First-principles data

Calculations on rhombohedral ordered Mg0.5Zn0.5Se (space group R3m, rhombohedral) with PBE yield a V/N of 25.2 Å³ per atom.
With PBE, we obtain for rosiaite (PbSb2O6) (at 4.5 GPa) (remark: without LO-TO splitting) a top zone-centre optical mode of 641 cm^-1.
Calculations on monoclinic Mo3CrN4 (space group P2/m, monoclinic) (+1% biaxial strain in the (001) plane) with LAK (remark: doubtful) yield a N(E) within ~0.2 eV of EF of 0.496 states/eV per atom.
Calculations on tetragonal CoPt2Ni3Si6 (space group P4mm, tetragonal) with PBEsol yield a heat of formation of -0.56 eV atom⁻¹.
With PBE, we obtain for CoAg (space group Pm-3m) a magnetic moment of 0.81 μB/atom.
With MACE-MPA-0 (machine-learned potential), we obtain for rhombohedral ordered InP0.6As0.4 (space group R3m, rhombohedral) a heat of formation of -0.23 eV atom⁻¹.
Calculations on ZrSSe (space group P3m1) with PBE+D3(BJ) yield a V/N of 23.1 Å³ per atom.
Calculations on ZrSnS4 (space group P2/m) (-1% uniaxial strain along [001]) with PET-OMAD-S+D3(BJ) (machine-learned potential) yield a strain energy of 0.597 meV/atom and a tension-positive uniaxial stress of -0.924 GPa.
Calculations on orthorhombic ordered Hf0.6Zr0.2Ti0.2N (space group Imm2, orthorhombic) (+0.75% biaxial strain in the (001) plane) with PBE yield a N(E) within ~0.2 eV of EF of 0.348 states/eV per atom, a strain energy of 2.012 meV/atom and a mean in-plane stress (negative in compression) of 3.741 GPa.
With PBEsol, we obtain for orthorhombic ordered Sn0.5Si0.5O2 (space group Cmmm, orthorhombic) (-1% biaxial strain in the (010) plane) a calculated VBM–CBM gap of 2.32 eV.
With PBE, we obtain for Cu3Au-type Pd3Sn a V/N of 16.5 Å³ per atom. Measurements on it find a volume of 15.71 Å³/atom (diffraction).
Calculations on cubic CoPd (space group Pm-3m, cubic) with SevenNet-0 (machine-learned potential) yield a V/N of 13.5 Å³ per atom.